Q: What does PBEsol give for MgGeZn2O4 (Cm)?
A: The CBM effective mass is 0.81 m0.

Task: estimate the r2SCAN result for cubic lithium bismuthide (Fm-3m) (-2.25% uniaxial strain along [111]) (remark: without LO-TO splitting).
Answer: highest-frequency Γ mode without LO–TO splitting 342 cm⁻¹

Task: estimate the PBE+D3(BJ) result for Sn3CuO4 (Pmm2) (at 4.5 GPa).
Answer: density of electronic states g(E) within roughly 0.2 eV on either side of the Fermi level 0.275 states/eV per atom, electron spin polarization in an energy window around E_F 10.27 % and max. atomic spin moment m_s 0.082 Bohr magnetons

Q: What does PBE+D3(BJ) give for ZnCdSi2O6 (R3) (+3% biaxial strain in the (0001) plane)?
A: The CBM effective mass is 0.28 m0.

Task: estimate the PBEsol result for SnSiO4 (C2221) (remark: doubtful).
Answer: harmonic average of the effective mass of holes over crystal directions 3.805 m0

Task: estimate the PBEsol result for NaCl-type strontium selenide.
Answer: lattice parameter a 6.208 Å, crystallographic density D_x 4.625 g/cm^3 and mean distance to the closest neighbouring atom 3.104 Å
As measured, it has a = 6.23 Å (cF8) and a density of 4.54 g/cm³.

Task: estimate the PBE result for PbNa (P4/mmm).
Answer: average volume per atom 29.1 Å3/atom
In the lab, PbNa (I41/acd) shows a volume of 31.04 Å³/atom (diffraction).

Q: What does r2SCAN give for TiHfPb2O6 (Fm-3m) (-2.4% uniaxial strain along [110]) (remark: doubtful)?
A: The CBM effective mass is 0.85 m0.

Q: What does LDA give for magnesium metagermanate (MgGeO3) (I4/mcm) (at 10 GPa)?
A: The CBM effective mass is 0.34 m0.

Task: estimate the WC result for TaN (P-6m2) (remark: doubtful: it includes the strain energy of another functional's geometry).
Answer: ΔE relative to P-62m 12.96 meV/atom

Task: estimate the PBE+D3(BJ) result for MoW2NbSe8 (P-6m2) (-4.5% biaxial strain in the (0001) plane, other dimensions held).
Answer: density of electronic states g(E) within roughly 0.4 eV on either side of the Fermi level 0.265 states/eV per atom, strain-induced change in total energy 63.21 meV/atom and avg. in-plane stress (+ = tension) -11.91 GPa

Q: What does LDA give for MoNbSe3Te (P3m1) (+1.6% biaxial strain in the (0001) plane)?
A: The density of electronic states g(E) within roughly 0.2 eV on either side of the Fermi level is 0.613 states/eV per atom, the strain-induced change in total energy is 4.455 meV/atom and the avg. in-plane stress (+ = tension) is 2.694 GPa.

Task: estimate the revTPSS result for a two-dimensional crystal of SnGeBi4Te8 (+3.6% biaxial strain in its plane).
Answer: CBM effective mass 0.10 m0

Task: estimate the r2SCAN result for cubic cesium manganese trifluoride (Pm-3m) (remark: not the ground state).
Answer: calculated E_g 2.98 eV

Q: What does PBE give for SrMnPt (Pmc21)?
A: The formation energy from the elements is -0.37 eV atom⁻¹.

Task: estimate the PBE+D3(BJ) result for MoWSe4 (Pmma) (+0.5% biaxial strain in the (001) plane).
Answer: strain-induced change in total energy 0.409 meV/atom and avg. in-plane stress (+ = tension) 0.654 GPa

Q: What does PBEsol give for Ni6GeSi5 (Pmm2) (-1.2% biaxial strain in the (001) plane)?
A: The average volume per atom is 11.4 Å3/atom.

Task: estimate the GFN1-xTB (tight binding) result for cubic vanadium monocarbide.
Answer: bulk elastic modulus 215 GPa

Q: What does HSE06@PBE give for a two-dimensional crystal of palladium ditelluride (PdTe2)?
A: The CBM depth below vacuum is 3.79 eV.

Q: What does PET-OMat-S (machine-learned potential) give for PtRuGeSi (P21)?
A: The formation energy from the elements is -0.39 eV atom⁻¹.

Q: What does PBEsol give for CoMnP (P-62m)?
A: The crystallographic density D_x is 7.389 g/cm^3, the mean distance to the closest neighbouring atom is 2.245 Å, the lattice parameter a is 5.769 Å, the cell length c is 3.388 Å and the average distance from the Co site to its 4 nearest neighbors is 2.214 Å.

Task: estimate the PBEsol result for TaSiCSn (Pmm2) (-0.8% biaxial strain in the (001) plane) (remark: doubtful).
Answer: strain-induced change in total energy 1.458 meV/atom

Q: What does PET-MAD-S 1.6+D3(BJ) (machine-learned potential) give for HfTiO4 (Pmn21) (+2.25% shear strain between [001] and [010])?
A: The strain-induced change in total energy is 0.295 meV/atom and the tangential stress is 0.261 GPa.

Task: estimate the LDA result for AuNbCGe (R3m) (remark: doubtful: it includes the strain energy of another functional's geometry).
Answer: formation energy from the elements 0.35 eV atom⁻¹

Task: estimate the PBE result for CsCl-type MnPd (remark: not the ground state).
Answer: net magnetic moment μ 2.22 Bohr magnetons per atom

Task: estimate the MACE-MPA-0 (machine-learned potential) result for CdCu3Sn2O8 (Imm2).
Answer: minimum optical phonon frequency ω_min at the Γ point (imaginary modes negative) 39.95 cm⁻¹

Q: What does HSE06@PBE give for Zn7MgS8 (Pm)?
A: The calculated E_g is 3.52 eV.

Q: What does LDA give for Al2GaPAs2 (P3m1) (remark: doubtful)?
A: The ⟨ε_∞⟩ is 10.54.

Q: What does PBEsol give for ZrGeSi2O8 (Cmm2)?
A: The CBM effective mass is 0.49 m0.

Task: estimate the LDA result for a two-dimensional crystal of Bi2SbAsSe3Te3 (remark: doubtful).
Answer: CBM depth below vacuum 5.05 eV

Task: estimate the HSE06 result for ZnLiPSe4 (I-4).
Answer: calculated lowest direct band-gap energy E_dir 3.024 eV

Q: What does PBEsol give for TiMoN2 (Pmm2) (-1% biaxial strain in the (100) plane)?
A: The lattice parameter a is 2.762 Å, the b lattice parameter is 2.817 Å, the cell length c is 4.861 Å, the crystallographic density D_x is 7.546 g/cm^3, the mean distance to the closest neighbouring atom is 2.121 Å and the shortest N nearest-neighbour distance is 2.120 Å.